Simulation summary

1. Sc3Te4 in I-43d, No. 220: DFT-HSE06 N(E) within ~0.4 eV of EF 0.685 states/eV per atom
2. Zn4Sn3SiP8 in C2, No. 5: vdW-DF3-opt2 theoretical smallest direct gap 1.081 eV
3. Ni2Au in P-3m1, on the lattice of Rh2Au: r2SCAN+SOC (remark: doubtful) net magnetic moment μ 0.50 μ_B/atom
4. Mg3ZnSe2Te2 in R3m: HLE17 theoretical bandgap energy 2.27 eV
5. Au8Zn2Tl in C2/m, No. 12: DFT-HSE06 volume 18.2 Å³/atom
6. In3Au2Co2Sb3 in P3m1, No. 156: DFT-r2SCAN mass density 9.665 g/cm3, ⟨dNN⟩ 2.663 Å, lattice parameter a 4.239 Å, unit-cell edge length c 13.49 Å, mean distance d_avg of the 8 nearest atoms from the Au site 2.875 Å
7. CdHgZn2Te4 in Cm, No. 8, -0.5% equibiaxial strain in (001): HSE06@PBE theoretical bandgap energy 1.13 eV
8. HfTi3O8 in P422: DFT-HSE06 strong-absorption onset (α = 10 μm⁻¹) 4.158 eV, optical reflectance for 589 nm light 16.67 %, index of refraction at 589 nm 2.380, optical constant k at λ = 589 nm 0.000, index of refraction at 193 nm 2.776, optical constant k at λ = 193 nm 1.358
9. AgScS2O8 in C2/m: DFT-PBEsol theoretical smallest direct gap 3.183 eV
10. MgHg3S2Se2 in R3m, No. 160, -2% equibiaxial strain in (0001): MACE-MPA-0 (machine-learned potential) volume 27.3 Å³/atom
11. In2GaSb3 in C2/c, No. 15: DFT-r2SCAN N(E) within ~0.4 eV of EF 0.550 states/eV per atom, total energy with respect to the Immm-ordered phase -1.335 meV atom⁻¹
12. Se3Te2 in Cc, No. 9: HSE06+D3(BJ) theoretical bandgap energy 1.40 eV; vs measured: Te0.4Se0.6 (alloy, P3121): band gap 1.25 eV (film, transmittance and reflectance)
13. C7H5P in Pc, No. 7: HSE06+D3 volume 12.4 Å³/atom
14. Ti2Co3Al in R-3m, No. 166: DFT-r2SCAN frequency of the lowest Γ-point optical mode (negative values denote imaginary frequencies) 63.57 cm^-1
15. Zr3CN2 in P-6m2, No. 187: DFT-r2SCAN lattice parameter a 3.221 Å, unit-cell edge length c 16.59 Å, mass density 6.988 g/cm3, ⟨dNN⟩ 2.288 Å
16. Hf2IrRhFe2Ga2 in P-4m2, No. 115: DFT-r2SCAN optical reflectance for 589 nm light 51.28 %, index of refraction at 589 nm 4.354, optical constant k at λ = 589 nm 2.661, index of refraction at 193 nm 1.815, optical constant k at λ = 193 nm 2.466